- Al2 Nb1 Ni1 (I-4m2, no. 119), biaxial ε_∥ = +1.5%, (001) plane: DFT-r2SCAN volume 14.7 Å³ per atom
- hexagonal GeSb₄Te₇ (P-3m1, no. 164): vdW-DF-cx volume 31.2 Å³ per atom
- LaBiAl2O6 (Imm2): DFT-r2SCAN volume 11.0 Å³ per atom
- L10 NiFe, at 20 GPa: EAM (force field) volume 9.8 Å³ per atom; vs observed: NiFe (P4/mmm) at ambient pressure: volume 11.49 Å³/atom (diffraction)
- BaSrCd4Si4 (Cm), +1% biaxial strain in the (001) plane: PET-OMat-S (machine-learned potential) volume 24.3 Å³ per atom
- Pb3S2Se (P-3m1): DFT-PBEsol volume 26.6 Å³ per atom
- C1 N3 Zr6 (R3, no. 146), biaxial ε_∥ = -4.5%, (0001) plane: PET-MAD-S 1.6 (machine-learned potential) volume 13.8 Å³ per atom
- TaNbP2 (Imm2): PET-MAD-S 1.6 (machine-learned potential) volume 15.9 Å³ per atom
- 21R-SiC, uniaxial strain ∥ [0001]: +1.5%: PET-OMat-S (machine-learned potential) volume 10.6 Å³ per atom; vs observed: unstrained SiC (P3m1): volume 10.33 Å³/atom (diffraction)
- Ge7Si5 (C2): PET-MAD-S 1.6 (machine-learned potential) volume 21.6 Å³ per atom
- GaScO3 (R-3): PET-MAD-S 1.6 (machine-learned potential) volume 10.7 Å³ per atom
- O4 Ti1 W1 (I-4m2, no. 119): DFT-r2SCAN volume 10.9 Å³ per atom
- Mn1 Ni1 Te4 Zn2 (Pmm2, no. 25): PET-OMat-S (machine-learned potential) volume 28.2 Å³ per atom
- Co1 Fe1 Ni1 (I4mm, no. 107): PET-OMat-S (machine-learned potential) volume 11.1 Å³ per atom
- GeWO5 (I4mm): DFT-PBEsol volume 16.1 Å³ per atom
- Ga2 S2 Te1 (I4₁md, no. 109): TPSS volume 26.5 Å³ per atom